Calculated properties

* LiZnPS4 [I-4]: PET-MAD-S 1.6 (machine-learned potential) softest optical mode frequency at q = 0 (negative if unstable) 91.18 cm⁻¹
* diindium pentatelluride (In₂Te₅) [I4/m]: PBEsol (remark: without LO-TO splitting) highest optical phonon frequency at Γ 187 cm⁻¹
* RbFe2S3 [Cmcm], +1.6% uniaxial strain along [100]: PBE longest S bond length in the first coordination shell 2.192 angstrom, mean lateral strain ε_lat -0.464 %
* CoMnNiPd [Pmm2], +3% (001) biaxial strain: PBEsol density of states N(E) averaged over approximately E_F ± 0.2 eV 0.847 states/eV per atom, avg. Fermi velocity v_F 2.820 10⁵ m/s, spin polarisation in the vicinity of the Fermi level -49.68 %, largest single-site spin moment (m_max) 3.428 μB, mean in-plane stress (negative in compression) 9.873 GPa
* Cl₂HNaZn [Pmmm]: HSE06@PBE theoretical bandgap 3.57 eV
* Mo₂Rh [Fm3̄m]: WC density of states N(E) averaged over approximately E_F ± 0.2 eV 1.124 states/eV per atom, avg. Fermi velocity v_F 3.732 10⁵ m/s
* GeMoSi₅W₂ [Fmm2], +1.6% (001) biaxial strain: LDA atomic volume 13.7 Å³ per atom
* bismuth oxyselenide (Bi₂O₂Se) [I4/mmm], -3% strain applied along the [001] axis: HSE06@PBE theoretical E_g^dir 2.092 eV
* γ-Si3N4 [Fd-3m]: PBEsol softest optical mode frequency at q = 0 (negative if unstable) 309.9 cm⁻¹, mean high-frequency relative permittivity 5.305; vs experiment: Si3N4 (amorphous): electronic permittivity 4.2
* zinc germanium nitride (ZnGeN₂) [P6̄m2]: PBE+D3(BJ) density of states N(E) averaged over approximately E_F ± 0.2 eV 0.389 states/eV per atom, avg. Fermi velocity v_F 3.413 10⁵ m/s
* CuMg₆Sn [Amm2], +2% (001) biaxial strain: PBE+D3(BJ) theoretical bandgap 0.00 eV
* silicon dioxide (SiO₂) [Cmcm]: PBEsol lattice parameter a 7.521 angstrom, unit cell dimension b 16.23 angstrom, cell length c 5.243 angstrom, mass density 1.870 g cm⁻³, mean distance to the closest neighbouring atom 1.608 angstrom, d_min(Si–any atom) 1.604 angstrom; vs experiment: SiO2 (amorphous): density 2.27 g/cm³ (300 K)
* Ge₄Ni₂PdRu [Pm]: PET-OMat-S (machine-learned potential) (remark: without LO-TO splitting) highest optical phonon frequency at Γ 278 cm⁻¹
* rhombohedral perovskite lanthanum gallate, relaxed from R3̄c: PBE heat of formation -2.64 eV atom⁻¹
* Ba₄F₁₄Ni₃ [P6̄2m]: PBE+U largest single-site spin moment (m_max) 1.840 μB
* BiO₆Sc₂Ti [R3], +2.4% (112̄0) biaxial strain: PBEsol largest single-site spin moment (m_max) 0.324 μB, strain energy per atom 8.120 meV atom⁻¹, mean in-plane stress (negative in compression) 4.513 GPa
* PtCo5Pd2 [P3m1]: EAM (force field) elastic modulus C44 57.36 GPa
* ordered Sc₂Se₀.₅S₂.₅, sheet: PBE (remark: doubtful) valence band maximum below the vacuum level 6.50 eV
* Ag₂CO₇SiSn [P2₁/m]: HSE06@PBE theoretical E_g^dir 3.519 eV
* Li₇Mg [P6̄m2], +1.6% (0001) biaxial strain: MACE-MPA-0 (machine-learned potential) atomic volume 20.6 Å³ per atom
* Fe₂MnNi [P4/mmm], ε = +2% along [001], all other strain components zero: LDA (remark: doubtful) mean distance to the closest neighbouring atom 2.408 angstrom, minimum distance from Mn to its nearest neighbors 2.408 angstrom, longest Mn bond length in the first coordination shell 2.421 angstrom
* C14 Cr₂Ta, pressurized to 15 GPa: PBEsol softest optical mode frequency at q = 0 (negative if unstable) 91.93 cm⁻¹
* hexagonal-diamond germanium, -0.75% (0001) biaxial strain: PBE atomic volume 23.8 Å³ per atom; vs experiment: unstrained Ge (Fd-3m): volume 22.64 Å³/atom (298 K, diffraction)
* AlAsGaN [P3m1], ε = +4.5% along [11̄00], all other strain components zero: rev-vdW-DF2 (remark: doubtful) strain energy per atom 12.04 meV atom⁻¹
* Cs₂I₆Pd [Fm3̄m], same cell size and shape as Rb₂PdI₆: WC (remark: doubtful) G_VRH 4.90 GPa, aggregate Young's modulus Y (VRH) 13.57 GPa, elastic modulus C11 21.01 GPa, elastic modulus C12 19.16 GPa, elastic modulus C44 12.24 GPa, ν_H 0.386
* BrIn₂P [Pmn2₁], ε = +3% along [100], all other strain components zero: PBE+D3(BJ) strain energy per atom 4.961 meV atom⁻¹, uniaxial stress σ (positive in tension) 1.721 GPa
* ordered In₀.₅Ga₀.₅N [Pmc2₁]: PET-OMat-S (machine-learned potential) heat of formation -0.21 eV atom⁻¹
* Ba₄GeIn₂Mg₂Si₃ [Fmm2]: PBEsol lattice parameter a 9.142 angstrom, unit cell dimension b 9.878 angstrom, cell length c 15.83 angstrom, mass density 4.575 g cm⁻³, mean distance to the closest neighbouring atom 2.942 angstrom, minimum distance from Ba to its nearest neighbors 3.581 angstrom
* NbSe₈W₃ [P6̄m2]: GFN1-xTB (tight binding) atomic volume 18.6 Å³ per atom
* Al₅As₃GaP₃ [Cm]: PET-MAD-S 1.6 (machine-learned potential) G_VRH 43.24 GPa, aggregate Young's modulus Y (VRH) 108.2 GPa, ν_H 0.252, Vickers hardness (empirical model) 6.529 GPa, polycrystalline longitudinal sound velocity 6.251 km s⁻¹, v_t (polycrystal) 3.601 km s⁻¹
* CoPd [P6̄m2], ε = +1.5% along [0001], all other strain components zero: EAM (force field) (remark: without LO-TO splitting) highest optical phonon frequency at Γ 247 cm⁻¹
* ordered Si₀.₅Ge₀.₅O₂ [Cmmm]: PBEsol G_VRH 166.6 GPa, aggregate Young's modulus Y (VRH) 414.3 GPa, ν_H 0.244, polycrystalline longitudinal sound velocity 9.687 km s⁻¹, v_t (polycrystal) 5.638 km s⁻¹